Simulation summary

Compound; Symmetry; Case; Theory; Remark; Result; experimental value
Ti2AlC; R3m; -; DFT-PBEsol; -; "D(E) averaged from about 0.4 eV below to about 0.4 eV above EF 0.427 states/eV per atom; highest zone-center phonon frequency of the computed cell 689.4 cm⁻¹"; -
W5Mo4; I4/mmm, no. 139; at 10 gigapascals; DFT-r2SCAN; -; "lattice parameter a 9.383 angstrom; c 3.128 angstrom; theoretical density 15.71 g/cc; average distance from each atom to its closest neighbor 2.707 angstrom; d_min(Mo–first shell) 2.705 angstrom; distance from molybdenum to the furthest atom in its first coordination sphere 2.711 angstrom"; -
Sr2CuO2Cl; R-3m, no. 166; -; DFT (LDA); without LO-TO splitting; highest optical phonon frequency at Γ 678 cm⁻¹; -
BaSrCdMoO6; F-43m; -; DFT-r2SCAN; -; E_f -2.48 eV per atom; -
LiBaBi; P4/nmm, no. 129; -; SevenNet-l3i5 (machine-learned potential); -; "elastic modulus C44 12.18 GPa; polycrystalline Poisson's ratio ν (Hill average) 0.332; speed of sound (longitudinal, polycrystalline) 2.689 km/s; S-wave velocity of the polycrystalline material 1.349 km/s; Debye temperature ΘD from the average sound velocity 139.5 K"; -
CaAlSiN3; P2_1, no. 4; -; DFT-HSE06; -; E_f -1.39 eV per atom; -
W3NbC4; P-6m2; -; DFT-r2SCAN; -; E_f -0.24 eV per atom; -
Mo2Ru3Ni; P-6m2; +4.5% shear strain between [11-20] and [1-100]; SevenNet-l3i5 (machine-learned potential); -; minimum optical phonon frequency ω_min at the Γ point (imaginary modes negative) 33.81 cm⁻¹; -
GeSi2; I-4m2, no. 119; (001) biaxial strain, ε = -2%; WC; -; calculated minimum vertical band gap 0.597 eV; -
Y2Pt2Cd; C2/m, no. 12; -; DFT-r2SCAN; -; "D(E) averaged from about 0.4 eV below to about 0.4 eV above EF 0.563 states/eV per atom; highest zone-center phonon frequency of the computed cell 191.6 cm⁻¹"; -
ordered AlAs0.4Sb0.6; I-4m2, no. 119; with the lattice vectors of Ga5As2Sb3; HISS+SOC; -; calculated energy band gap 1.67 eV; -
CsGaSbH; P3m1, no. 156; -; DFT-r2SCAN; -; minimum optical phonon frequency ω_min at the Γ point (imaginary modes negative) 61.89 cm⁻¹; -
Ca3MgCu2; P4/mmm; -1% biaxial strain in the (100) plane; DFT-HSE06; without LO-TO splitting; highest optical phonon frequency at Γ 201 cm⁻¹; -
NbWGe2Si2; C2/m, no. 12; -; DFT-PBEsol; -; compression modulus 189 GPa; -
Zr2Rh3Si; R-3m, no. 166; -; DFT-HSE06; -; D(E) averaged from about 0.2 eV below to about 0.2 eV above EF 0.422 states/eV per atom; -
Y3Ge2; R-3m, no. 166; -; r²SCAN+D3(BJ); without LO-TO splitting; highest optical phonon frequency at Γ 193 cm⁻¹; -
In6PAs5; C222, no. 21; -; PET-MAD-S 1.6 (machine-learned potential); -; compression modulus 57 GPa; -
PdPt; R-3m, no. 166; -; RPA@r²SCAN; doubtful: it includes the strain energy of another functional's geometry; E_f 0.02 eV per atom; -
HfRuFe4; F-43m, no. 216; -; MACE-MPA-0 (machine-learned potential); -; E_f -0.16 eV per atom; -
PbTa2O6; P4/mmm; -; MACE-MPA-0 (machine-learned potential); -; minimum optical phonon frequency ω_min at the Γ point (imaginary modes negative) -60.51 cm⁻¹; -
Pd3Cu2Ge; Cmmm, no. 65; -; DFT-r2SCAN; -; minimum optical phonon frequency ω_min at the Γ point (imaginary modes negative) 85.70 cm⁻¹; -
Ba2IrZnN; P4/mmm; +2% uniaxial strain along [110], other dimensions held; DFT-r2SCAN; without LO-TO splitting; highest optical phonon frequency at Γ 786 cm⁻¹; -
Mo4C3; I4/mmm, no. 139; -; DFT-r2SCAN; -; D(E) averaged from about 0.2 eV below to about 0.2 eV above EF 0.451 states/eV per atom; -
HfTiTa2Ge2; I4mm, no. 107; -; DFT-r2SCAN; -; calculated energy band gap 0.00 eV; -
Ta8Co3Si; P422, no. 89; -; DFT-PBEsol; -; volume 15.3 Å3/atom; -
Cs2PbBr2At2; I4/mmm, no. 139; at 1.5 gigapascals; DFT-PBEsol; without LO-TO splitting; highest optical phonon frequency at Γ 136 cm⁻¹; -
Ru2CO; R3m, no. 160; -; OFR2; -; volume 10.6 Å3/atom; -
BaAg2GeSSe3; P1, no. 1; uniaxially strained by +1% along [100]; DFT-HSE06; without LO-TO splitting; highest optical phonon frequency at Γ 376 cm⁻¹; -
K4Ca2Cd2Bi3Sb; Fmm2; -; DFT-HSE06; -; "highest zone-center phonon frequency of the computed cell 199.5 cm⁻¹; E_mix (ref. K2CaCdSb2 and K2CaCdBi2, both P-4m2) 0.917 meV atom⁻¹"; -
HgTe; P42/mnm; +1% biaxial strain in the (001) plane; DFT-r2SCAN; -; volume 38.0 Å3/atom; unstrained HgTe (F-43m): volume = 33.85 Å³/atom (diffraction)
wurtzite-kesterite Cu2ZnSiS4; -; uniaxially strained by +1% along [100]; DFT-r2SCAN; -; calculated energy band gap 2.08 eV; unstrained Cu2ZnSiS4 (orthorhombic, wurtzite-derived, Pmn21): band gap = 3.04 eV
LiScAlBiO6; R3; +1.5% uniaxial strain along [1-100]; AM05; -; calculated minimum vertical band gap 0.857 eV; -